DFT results

PBEsol predicts that huebnerite MnWO4 ((100) biaxial strain, ε∥ = +4.5%, ε⊥ = 0) has a magnetic moment of 0.83 μ_B/atom. rev-vdW-DF2 gives PbReS2Se2 (space group P3m1) (at 3 GPa) a unit cell dimension a of 3.599 Å, a lattice parameter c of 11.23 Å, a D$_{calc}$ of 8.117 g/cc, an average nearest-neighbor distance of 2.580 Å, a min. S–1NN distance of 2.393 Å and a largest S–ligand distance in the first coordination shell of 2.657 Å. PBE gives TiBiFe2O6 (space group R3, #146) a unit cell dimension a of 5.334 Å, a lattice parameter c of 14.36 Å, a D$_{calc}$ of 6.543 g/cc and an average nearest-neighbor distance of 1.998 Å. PBE predicts that GaBNSb (space group Pmm2) (on the lattice of AlBNSb) has a mean density of states in a window of roughly ±0.2 eV centred on E$_{F}$ of 0.349 states/eV per atom and a mean magnitude of the group velocity on the Fermi surface of 6.452 10⁵ m/s. GW (G0W0 from PBE) predicts that orthorhombic PbTiO$_{3}$ (space group Amm2) has a theoretical energy gap of 3.94 eV. PBEsol gives RbAuSe (space group Cmcm) (+4.5% biaxial strain in the (001) plane) a strain energy per atom of 9.007 meV per atom and a direction-averaged in-plane stress σ$_{ip}$ (positive for tension) of 0.900 GPa. BLYP predicts that orthorhombic TaVN$_{2}$ (space group Imm2) (uniaxial [010] strain of -4.5%) (remark: doubtful) has a mean density of states in a window of roughly ±0.2 eV centred on E$_{F}$ of 0.146 states/eV per atom. In the lab, unstrained TaNO (P21/c) shows a volume of 10.76 Å³/atom (diffraction). PET-MAD-S 1.6 (machine-learned potential) gives baddeleyite-type TaNO (biaxial ε$_{∥}$ = -1.5%, (001) plane) an average volume per atom of 10.5 Å^3/atom. PBEsol predicts that monoclinic HfVS$_{4}$ (space group P2$_{1}$/m) has a bulk modulus of 86 GPa. GLLB-SC predicts that monoclinic Si$_{2}$GeO$_{6}$ (space group C2) (biaxial ε$_{∥}$ = +0.8%, (001) plane) has a theoretical minimum direct band gap of 8.334 eV. PBE gives hexagonal Rb$_{4}$CuPBr$_{3}$ (space group P$\bar{6}$m2) (at 2 GPa) an average volume per atom of 37.2 Å^3/atom. SCAN gives Ti2PtAu (space group P4/mmm) (on the lattice of Ti2PtCu) (remark: doubtful) a mean magnitude of the group velocity on the Fermi surface of 3.477 10⁵ m/s. PBEsol gives tetragonal In$_{4}$PbTe$_{3}$ (space group I4/mcm) a ΔE$_{f}$ of -0.21 eV/atom. In the lab, TiO2 (P42/mnm) at ambient pressure shows a volume of 10.38 Å³/atom (diffraction). PBE predicts that tetragonal TiO$_{2}$ (space group P4$_{2}$/nmc) (at 4 GPa) has an average volume per atom of 9.9 Å^3/atom. PBEsol predicts that monoclinic SnSiO$_{4}$ (space group P2$_{1}$) (applied [100]–[010] shear of +5.4%) has a strain energy per atom of 2.552 meV per atom and a τ$_{shear}$ of 1.021 GPa. PBEsol gives PtNiGeSi (space group Pmn21) (+1.6% uniaxial strain along [001]) a mean density of states in a window of roughly ±0.2 eV centred on E$_{F}$ of 0.279 states/eV per atom, a strain energy per atom of 1.750 meV per atom and a σ$_{uniaxial}$ (tensile > 0) of 2.426 GPa. MACE-MPA-0 (machine-learned potential) gives ZrNbMoN3 (space group P21/m) (-1% uniaxial strain along [001]) (remark: doubtful: it relaxed to a cell whose proportions differ from the given one's by over 8%) a strain energy per atom of 1.061 meV per atom and a σ$_{uniaxial}$ (tensile > 0) of -3.018 GPa. LDA predicts that cubic MoOS (space group F$\bar{4}$3m) (applied [001]–[110] shear of +1.8%) has a largest single-site spin moment (m$_{max}$) of 1.615 μ_B. PBE predicts that tetragonal ErTaO$_{4}$ (space group I$\bar{4}$m2) has a ΔE$_{f}$ of -3.11 eV/atom. GFN1-xTB (tight binding) predicts that trigonal Ge$_{5}$Si (space group P$\bar{3}$m1) (biaxial ε$_{∥}$ = -1%, (0001) plane) has a min. optical phonon freq. at Γ (imag. as negative) of 32.23 cm^-1. PBE predicts that a 2D form of ZrSn$_{2}$S$_{5}$Se (at the lattice parameters of Sn$_{2}$GeS$_{5}$Se) has an EA of 5.64 eV. r²SCAN predicts that ScGa2In3N6 (space group C2/m) has an orientationally averaged effective hole mass (harmonic average) of 0.611 mₑ. PBE gives tetragonal TmCr$_{4}$C$_{4}$ (space group P4$_{2}$/n) a unit cell dimension a of 6.927 Å and a lattice parameter c of 3.807 Å. PBEsol gives cubic perovskite PbSnO$_{3}$ a CBM effective mass of 0.23 mₑ.